First-principles data

PBE run on protoenstatite (magnesium metasilicate), (001) biaxial strain, ε = +2.4% finished: theoretical direct gap E_g,dir = 4.650 eV; vs experimental value: unstrained MgSiO3 (enstatite, Pbca): band gap = 8.8 eV (300 K, normal-incidence specular reflectance)
LDA (VWN) run on ordered Cd0.5Zn0.5GeO3 (R3), in the CdZnHf2O6 lattice finished: theoretical direct gap E_g,dir = 0.921 eV
PBE run on ZrSiC2 (R3m), +1.6% axial strain along [0001] at fixed cross-section finished: theoretical direct gap E_g,dir = 0.993 eV
PBE0 run on rutile titania (P42/mnm), ε_biax = +2.25% in the (001) plane, all other strains zero finished: theoretical direct gap E_g,dir = 4.019 eV; vs experimental value: unstrained TiO2 (rutile, P42/mnm): smallest direct gap = 3.2 eV
PBE0 run on In3PAs2 (I-4m2) finished: theoretical direct gap E_g,dir = 0.941 eV; vs experimental value: In3PAs2 (alloy, F-43m): band gap = 0.7 eV (0 K, transmission edge and photoluminescence)
GW (G0W0@PBE) run on cubic boron monophosphide finished: theoretical direct gap E_g,dir = 4.321 eV; vs experimental value: BP (F-43m): smallest direct gap = 4.25 eV (film, photo- and electroreflectance)
PBE+D3(BJ) run on ordered Cd0.5Hg0.5I2 (P-4m2), (001) biaxial strain, ε = -2.25% finished: theoretical direct gap E_g,dir = 1.501 eV
r2SCAN run on ordered Si0.75Ge0.25 (P-4m2) finished: theoretical direct gap E_g,dir = 0.847 eV
PBE0@PBE run on ordered W0.5Mo0.5Te2 (P-6m2), -0.8% uniaxial deformation along [1-100] finished: theoretical direct gap E_g,dir = 2.039 eV
GLLB-SC run on TiSi5N8 (Pm) finished: theoretical direct gap E_g,dir = 3.982 eV
PBE0@PBE run on ordered Ta1.5Nb0.5O5 (Amm2), pressure: 3 GPa finished: theoretical direct gap E_g,dir = 5.669 eV
HSE06 run on BiSH (P4/nmm) finished: theoretical direct gap E_g,dir = 2.062 eV
PBEsol run on ordered CuCl0.5I0.5 (P3m1) finished: theoretical direct gap E_g,dir = 0.447 eV
r2SCAN run on Sn2PF (Pmn21) finished: theoretical direct gap E_g,dir = 1.135 eV
HSE06@PBE run on ordered Cd0.5Zn0.5Se (R3m) finished: theoretical direct gap E_g,dir = 1.686 eV; vs experimental value: Cd0.5Zn0.5Se (alloy, F-43m): band gap = 2.1 eV (experimental value quoted from Adachi's 2009 compilation)
HSE06 run on Ge7Si (Pmm2) (remark: doubtful: the step to a band edge, which was taken from another method's bands, may not hold here) finished: theoretical direct gap E_g,dir = 1.130 eV
r2SCAN run on calcium hafnium oxide (Pm-3m), in the SrHfO3 lattice finished: theoretical direct gap E_g,dir = 4.627 eV
GW (G0W0@PBEsol) run on yttrium scandium gallium nitride (YSc2GaN4) (P4mm), in the YSc2InN4 lattice finished: theoretical direct gap E_g,dir = 0.708 eV
GW (G0W0@PBEsol) run on potassium bismuth titanium oxide (KBiTi2O6) (P4/mmm) finished: theoretical direct gap E_g,dir = 3.672 eV; vs experimental value: K0.5Bi0.5TiO3 (alloy, P4mm): optical gap = 3.01 eV (ceramic, direct-gap Tauc plot, UV-visible Tauc plot)
vdW-DF2 run on ordered Sc0.5Al0.5N (P3m1), +1.2% uniaxial deformation along [11-20] finished: theoretical direct gap E_g,dir = 3.116 eV
PBE0@PBE run on cesium sodium selenide (CsNaSe) (P4/nmm) finished: theoretical direct gap E_g,dir = 3.692 eV
PBE+D3 run on stannic oxide (P3221) finished: theoretical direct gap E_g,dir = 1.917 eV; vs experimental value: SnO2 (tetragonal, P42/mnm): band gap = 3.6 eV
PBE0@PBE run on CaSnZr2O6 (P4/mmm), at 4 GPa finished: theoretical direct gap E_g,dir = 4.789 eV
HSE03 run on BaSrTi2O6 (Fm-3m), +1.12% shear strain between [001] and [110] finished: theoretical direct gap E_g,dir = 2.873 eV; vs experimental value: BaSrTi2O6 (alloy, Pm-3m): smallest direct gap = 3.96 eV (film, optical transmittance)